Calculations on NbCo2Al in P4/mmm with r2SCAN yield a volume of 13 Å3/atom.
Calculations on delta-TaN in Fm-3m (at 5 GPa) with optB88-vdW yield a volume of 11 Å3/atom. As measured, TaN (P6/mmm) at ambient pressure has a volume of 11.31 Å³/atom (diffraction).
With r2SCAN, we obtain for Ni2FeTaO6 in R3 a volume of 10 Å3/atom.
Calculations on C$_{6}$Br$_{6}$ in P2$_{1}$/c, #14 with HSE06+D3(BJ) yield a volume of 21 Å3/atom.